First-principles data

crystal & space group & system & theory & remark & result & experimental value \\
\hline
CoZnSb & F4̄3m, no. 216 & Sn(Sb), sublattice concentration 1/8 & r2SCAN & - & D(E) averaged from about 0.4 eV below to about 0.4 eV above EF 0.712 states/eV per atom & - \\
Ta₂CoIrGe₂ & Cmm2, no. 35 & - & MACE-MPA-0 (machine-learned potential) & - & GH 47.35 GPa; Young's modulus (Voigt–Reuss–Hill average) 128.8 GPa; largest normal-mode wavenumber at the simulation cell's Brillouin-zone center 200.9 cm⁻¹; mixing energy relative to TaCoGe and TaIrGe in the P4̄3m structure 24.45 meV/atom; νH 0.360; longitudinal sound speed in the polycrystalline material 4.242 km/s & - \\
YHf₂Zr₃N₆ & C2/m, no. 12 & - & SevenNet-l3i5 (machine-learned potential) & - & GH 122.5 GPa; Young's modulus (Voigt–Reuss–Hill average) 314.3 GPa; νH 0.283; longitudinal sound speed in the polycrystalline material 6.732 km/s; transverse sound velocity vt of the polycrystalline aggregate 3.702 km/s; θD^el 530.1 K & - \\
Rb₂TiF₅ & Immm, no. 71 & (010) slab, 12.6 Å thick film & PBEsol & - & E_vac − EF 2.97 eV & - \\
D019 Fe3Ga & P63/mmc & - & PBEsol & - & D(E) averaged from about 0.2 eV below to about 0.2 eV above EF 0.790 states/eV per atom; spin polarization near EF 14.08 %; largest single-site spin moment (m_max) 2.163 Bohr magnetons & Fe3Ga (Fm-3m): ordered moment 2.5 μB (for Fe) \\
HfZr2Ru3 & P-3m1 & (10-10) surface, 3.9 Å film & PBEsol & - & E_surf 2.61 J/m^2 & - \\
RbTl₂F₇ & Cmmm, no. 65 & (100) slab, 10.3 Å thick film & N12 & - & ionization potential 8.67 eV & - \\
MgZnSiO4 & Cm & neutral Si vacancy (site 2 of 2), 28-atom cell & r2SCAN & doubtful & calculated largest eigenvalue gap in the neighborhood of the Fermi level 1.449 eV & - \\
WMoS₂SeTe & P3m1, no. 156 & neutral V(Te) (site 2 of 2), 36-atom simulation cell, with respect to the elemental phases & optPBE-vdW & doubtful: it includes the strain energy of another functional's geometry & formation energy 1.00 eV & - \\
zircon-type yttrium orthovanadate & - & Cr(Y), sublattice concentration 1/8 & PBEsol+DMFT & - & maximum dynamically screened moment of a d shell in the paramagnetic state 2.942 Bohr magnetons; largest instantaneous d-electron local moment 3.083 Bohr magnetons & - \\
Ta₂RuPt & C2/m, no. 12 & (001) slab, 4.8 Å thick film & HISS+SOC & - & E_vac − EF 4.88 eV & - \\
Cd₂Sn₃ZnO₆ & Cm, no. 8 & neutral V(Cd) (4-fold site), 24-atom simulation cell, with respect to the elemental phases & SevenNet-l3i5+D3(BJ) (machine-learned potential) & - & formation energy 1.46 eV & - \\